Calculated properties

Formula  Space group  experimental value  Functional  Result
NaPd  Pm-3m, No. 221  -  PBE  volume 18.7 Å³ per atom
KLi5Nb6O12  P-3m1, No. 164  -  r2SCAN  volume 10.0 Å³ per atom
cubic CsCdBr3  -  CsCdBr3 (P63/mmc): optical gap = 4.1 eV (experimental value quoted from earlier work)  HSE06  theoretical least direct gap 2.42 eV
Br|Si3|Br with 12.5×10¹² holes per cm²  -  -  VASP (PBE, rigid bands)  Stark shift of the gap -24 meV; gate voltage -1.52 V; capacitance-equivalent thickness 1.48 nm
CuI, doped with 10^16 cm⁻³ Zn, grown at 225 °C with anion share 0.7  -  -  VASP (PBEsol with hybrid band edges)  log10 of the holes per cm³ 18.65; acceptor level 0.150 eV
BaPb(BO3)2  R-3, No. 148  -  HSE06+D3  volume 13.3 Å³ per atom
Ta2TcRhAs2  P21/m, No. 11  -  PBEsol  formation energy -0.46 eV per atom
hexagonal (2H) SiC of thickness 6 µm and dopant concentration 1·10¹⁶ cm⁻³  -  -  PBEsol  energy above the binaries 0.6 meV per atom
CsInS2  C2/c, No. 15  -  r²SCAN+rVV10  density 3.87 g/cm³; energy above competing phases 74 meV/atom; cohesive energy 3.52 eV/atom
K2ZnSiO4  I-4, No. 82  -  DD-r²SCANH with spin-orbit coupling  theoretical band gap 7.64 eV
NaPF6  Fm-3m, No. 225  density = 2.369 g/cm³ (298 K)  r2SCAN  density 2.39 g/cm³; energy above competing phases 8 meV/atom; cohesive energy 4.17 eV/atom
Sc2O2Se (01-11)  P-3m1, No. 164  -  r²SCAN+rVV10  ionisation energy by the slab's functional 5.05 eV; electron affinity by the slab's functional 3.64 eV
ordered Sr0.5Ca0.5O  R-3m, No. 166  -  r2SCAN  formation energy -3.07 eV per atom
alpha-ThC2  C2/c, No. 15  formation enthalpy = -117.2 kJ/mol (monoclinic, 298 K)  r2SCAN  formation energy -0.39 eV per atom
LiMgI3 (0001)  P-31m, No. 162  -  band alignment in G0W0 (on r²SCAN's bands)  ionisation energy by G0W0 6.98 eV; electron affinity by G0W0 at the most stable face 1.52 eV
CsLi2F3  P4/mmm, No. 123  -  r2SCAN  magnetic moment 0.00 μB per atom